Computed values

We ran HSE06 on Ge2SSe (Pmc21) and found that its calculated smallest direct gap is 1.459 eV. When Ge2SSe (alloy, Pnma) is measured, the smallest direct gap is 1.38 eV (polarised absorption and photoreflectance).

When the (0001) surface of In (P63/mmc) (19.4 Å film) is calculated with revPBE, the density of states within about 0.2 eV of the Fermi level is 0.527 states/eV per atom.

We ran PBEsol on an ε-Bi2O3(001) slab (5.6 Å film) and found that its electron affinity is 4.96 eV.

When a B1 PbTe(110) slab (18.6 Å film) is calculated with HSE06@PBE, the calculated band gap is 1.23 eV. In the lab, bulk PbTe (cubic, Fm-3m) shows a band gap of 0.29 eV (300 K).

We ran PBEsol on Ge2Sb2Te5 (Cm) and found that its volume is 29.9 Å³/atom.

When intermetallic W5Mo2 (I4/mmm) is calculated with PBE, the density of states within about 0.4 eV of the Fermi level is 0.521 states/eV per atom.

When a neutral vacant Tl site (next to 3 Br and 3 I) in Tl3Br2I (P-6m2) (24-atom cell) is calculated with PBEsol (remark: doubtful: the moment doesn't fit the electron count, so bands are partly filled on this k-mesh), the net spin moment of the cell is 0.578 μB and the largest spin moment on one atom is 0.050 μB.

When CsRbK2Nb4O12 (I4/mmm) is calculated with r2SCAN+rVV10, the volume is 13.1 Å³/atom.

When the (0001) surface of Hf3Sb (P63/mmc) (10.3 Å film) is calculated with PBE+rVV10L (remark: doubtful: it includes the strain energy of another functional's geometry), the surface energy is 1.36 J/m2.

We ran PBEsol on the (111) surface of simple cubic Ge (Pm-3m) (7.7 Å film) and found that its surface energy is 0.81 J/m2. In the lab, Ge (Fd-3m) shows a surface energy of 1.1 J/m² ((111) face, fracture energy, fracture experiments).

We ran PBE0@PBE on a (010) slab of tantalum oxide Ta2O5 (Pmmn) (19.5 Å film) and found that its electron affinity is 3.66 eV. Measurements on Ta2O5 (phase not stated) find an electron affinity of 3.3 eV.

We ran PBEsol on L12 LaPd3 and found that its lattice constant a is 4.157 Å, its density is 10.59 g/cm³, its mean distance to the nearest neighbour is 2.940 Å and its shortest distance between two atoms is 2.940 Å. In the lab, it shows a = 4.233 Å (ordered Cu3Au type).

We ran PBE on the (100) surface of AuCuSn8 (C222) (6.7 Å film) and found that its density of states within about 0.2 eV of the Fermi level is 0.395 states/eV per atom.

We ran PBEsol on In2GaSb2Bi (Imm2) and found that its volume is 33.4 Å³/atom.

When NiN2O6 (Pa-3) is calculated with r2SCAN, the largest spin moment on one atom is 1.687 μB.

We ran SevenNet-0 (machine-learned potential) on intermetallic PdAuSn8 (C222) and found that its bulk modulus is 49 GPa.

We ran rigid-ion Morse (force field) on TiGeO4 (P6_3mc) (remark: doubtful: the cell and its end members may not have kept one structure) and found that its energy of mixing from TiO2 and GeO2 in the P63/mmc structure is 0.756 meV/atom.

We ran SCAN on a (110) film of HfC (about 10 Å thick, with S for the outermost C) and found that its work function is 3.58 eV.

We ran MACE-MPA-0 (machine-learned potential) on a beta-NiH(001) slab (5.6 Å film) and found that its surface energy is 2.37 J/m2.

We ran PBEsol on a Zn-for-Si substitution (next to 2 Ge and 6 Ni) in ordered NiSi0.75Ge0.25 (Pm) (16.7% Zn) and found that its density of states within about 0.4 eV of the Fermi level is 0.270 states/eV per atom.

We ran PBE on the (110) surface of L10 FeNi (P4/mmm) (7.0 Å film) and found that its calculated band gap is 0.00 eV.

We ran HSE06@PBE on an orthorhombic MgSiN2(100) slab (Pna2_1) (13.3 Å film) and found that its electron affinity is 2.22 eV.

We ran r2SCAN on Sb substituting for Ge in ZnGeN2 (P3m1) (1 in 9) and found that its net spin moment of the cell is 0.926 μB and its largest spin moment on one atom is 0.143 μB.

We ran PBE+D3(BJ) on a neutral vacant Hf site in hafnium telluride HfTe2 (P-3m1) (27-atom cell) and found that its mean outward shift of the defect site's first shell of neighbours is -0.011 Å and its largest shift of a host atom is 0.031 Å.